WMoS4 [P-6m2] | r2SCAN+D3(BJ) | volume: 17.9 Å³ per atom
WZ InP, -2% biaxial strain in the (0001) plane | DFT (PBEsol) | volume: 24.5 Å³ per atom [experimental value: unstrained InP (F-43m): volume = 25.41 Å³/atom (diffraction)]